First-principles data

Calculations on YNbO4 in P21 with HSE06@PBE yield a computed smallest direct gap of 4.959 eV. As measured, YNbO4 (monoclinic fergusonite, C2/c) has a band gap of 4.55 eV (powder, UV-vis diffuse reflectance). With GW (G0W0@PBE), we obtain for rock-salt BaS in Fm-3m a computed smallest direct gap of 3.489 eV. Experimentally, BaS (Fm-3m) has a smallest direct gap of 3.94 eV (NaCl structure, 2 K, at X). Calculations on cubic SnS$_2$ (tin sulfide) in Fd$\bar{3}$m, no. 227 with revTPSS yield a computed smallest direct gap of 1.391 eV. When SnS2 (CdI2 type, P-3m1) is measured, the smallest direct gap is 2.88 eV (single crystal, forbidden direct transitions, optical absorption). Calculations on tetragonal ScGaN$_2$O$_8$ in P$\bar{4}$, no. 81 with HSE06 yield a computed smallest direct gap of 6.108 eV. With r2SCAN, we obtain for trigonal ZrSiO$_4$ in P312, no. 149 a computed smallest direct gap of 5.423 eV. Calculations on hexagonal Ga$_2$Se$_3$ (gallium selenide) in P6$_1$22, no. 178 with r2SCAN yield a computed smallest direct gap of 1.682 eV. Experiment gives Ga2Se3 (α, sphalerite, F-43m) a smallest direct gap of 2.1 eV. With GW (G0W0@PBE), we obtain for CdI2-type HfS$_2$ ((0001) in-plane biaxial strain of +1.5%) a computed smallest direct gap of 2.928 eV. Calculations on LaCuOSe in P4/nmm (-1.5% biaxial strain in the (110) plane, other dimensions held) with LDA (VWN) yield a computed smallest direct gap of 1.369 eV. Measurements on unstrained LaCuOSe (P4/nmm) find a band gap of 2.8 eV (direct). With PBE, we obtain for tetragonal TiOF$_2$ in P4/mmm, no. 123 (pressurized to 3 GPa) a computed smallest direct gap of 2.223 eV. With vdW-DF-C09, we obtain for trigonal Al$_4$Te$_2$SeS in P3m1, no. 156 a computed smallest direct gap of 1.130 eV. With HSE06@PBE, we obtain for monoclinic Ge$_3$Si$_3$N$_8$ in Pm, no. 6 (uniaxial strain ∥ [010]: -0.75%) a computed smallest direct gap of 4.925 eV. Calculations on MgZnO2 in R3m with PBE+D3(BJ) yield a computed smallest direct gap of 1.579 eV. In experiments on MgZnO2 (alloy, P63mc), the band gap is 4.5 eV (film). Calculations on Sc2GaAlO6 in R3 with r2SCAN+rVV10 yield a computed smallest direct gap of 5.491 eV. With PBE, we obtain for cubic ZnTe (zinc telluride) in F$\bar{4}$3m, no. 216 (ε = -4.5% along [110], all other strain components zero) a computed smallest direct gap of 1.062 eV. In the lab, unstrained ZnTe (sphalerite, F-43m) shows a band gap of 2.25 eV (at Γ). Calculations on cubic CdGa$_2$S$_4$ (cadmium gallium sulfide) in Fd$\bar{3}$m, no. 227 (uniaxial strain ∥ [001]: +1.2%) with HSE06@PBE yield a computed smallest direct gap of 2.529 eV. Experimentally, unstrained CdGa2S4 (thiogallate, I-4) has a smallest direct gap of 3.25 eV (300 K, forbidden transition, optical). With mBJ, we obtain for fluorite CdF2 in Fm-3m a computed smallest direct gap of 6.933 eV. As measured, CdF2 (Fm-3m) has a smallest direct gap of 8.4 eV.